Simulation summary

* Ir2Rh2Cu [Cm, no. 8]: PET-OMat-S (machine-learned potential) θ_D from elastic constants 388.0 K
* CsAgPbF6 [P312, no. 149]: r²SCAN (remark: without LO-TO splitting) highest phonon wavenumber at q = 0 (without LO–TO splitting) 490 cm^-1
* CaCdSi2N4 [I-4, no. 82], at the lattice parameters of CaZnSi2N4: r²SCAN+D4 min. optical phonon freq. at Γ (imag. as negative) 158.0 cm^-1, mean electronic dielectric constant ε_∞ 4.946, polarization-averaged long-wavelength refractive index 2.224
* In5AlAs2Sb4 [P3m1, no. 156]: r²SCAN min. optical phonon freq. at Γ (imag. as negative) 24.79 cm^-1
* BaAsF [Cmcm, no. 63]: PET-MAD-S 1.6 (machine-learned potential) bulk elastic modulus 45 GPa
* LaLi2InO4 [P-3m1, no. 164]: GGA-PBEsol electron band mass 0.39 m₀
* TiNbVN3 [Cm]: LDA (remark: doubtful: it includes the strain energy of another functional's geometry) heat of formation -1.58 eV per atom
* BaSrIr4Ge4 [Cmmm, no. 65], at the lattice parameters of SrCaIr4Ge4: r²SCAN (remark: without LO-TO splitting) highest phonon wavenumber at q = 0 (without LO–TO splitting) 264 cm^-1
* GaAl5P5Sb [P3m1, no. 156]: r²SCAN D_calc 3.052 g cm⁻³, mean nearest-neighbour (NN) spacing 2.389 Å, lattice parameter a 3.948 Å, lattice constant c 19.40 Å, mean distance d_avg of the 4 nearest atoms from the P site 2.394 Å
* Sr2Cr3As2O2 [I-4m2, no. 119], -3% (001) biaxial strain: r²SCAN lattice parameter a 3.930 Å, lattice constant c 19.34 Å, D_calc 5.705 g cm⁻³, mean nearest-neighbour (NN) spacing 2.351 Å, minimum first-shell distance around O 1.965 Å, longest O bond length in the first coordination shell 1.965 Å
* La5YAu4Li2 [I4mm, no. 107]: r²SCAN+SOC average DOS within approximately ±0.4 eV of the Fermi level 0.897 states/eV per atom
* CdSe [R-3m, no. 166]: LDA volume 26.3 Å³/atom; vs lab value: CdSe (P63mc): volume = 28.05 Å³/atom (diffraction)
* LiZrPtGa [F-43m, no. 216]: PET-MAD-S 1.6 (machine-learned potential) heat of formation -0.86 eV per atom
* VNb5N3 [Cm, no. 8]: GGA-PBEsol heat of formation -1.05 eV per atom
* WVSi2 [P-6m2, no. 187]: PET-OMAD-S (machine-learned potential) elastic tensor component C44 198.8 GPa, Hill-averaged Poisson ratio 0.347
* Ba8SiGe3O16 [Pm, no. 6]: r²SCAN volume 16.7 Å³/atom
* YCo2NiB [P4/mmm, no. 123], at the lattice parameters of YRh2NiB: GGA-PBEsol net spin moment 0.00 μB per atom
* TiAuAl [P-6m2]: GGA-PBEsol bulk elastic modulus 142 GPa
* MgCd2PbSSe3 [Pm]: r²SCAN (remark: doubtful) hole effective mass m_h* harmonically averaged over directions 0.542 m₀
* CsLiMgO2 [C2/m, no. 12]: MACE-MPA-0 (machine-learned potential) (remark: without LO-TO splitting) highest phonon wavenumber at q = 0 (without LO–TO splitting) 547 cm^-1
* CdPbPAs [R3m, no. 160]: GGA-PBEsol elastic tensor component C13 28.27 GPa, elastic tensor component C33 83.41 GPa, elastic tensor component C44 12.89 GPa, Hill-averaged Poisson ratio 0.345, longitudinal wave velocity of the polycrystalline aggregate 3.439 km s⁻¹, transverse wave speed c_T in a polycrystalline solid 1.675 km s⁻¹
* CdGa4Bi4O [R3m, no. 160]: GGA-PBEsol heat of formation -0.10 eV per atom
* Ta2Nb2CN [P3m1, no. 156], +2% (11-20) biaxial strain: HSE theoretical band gap 0.00 eV
* Rh3Ir [Pm-3m, no. 221], uniaxial [001] strain of -3%: r²SCAN volume 13.7 Å³/atom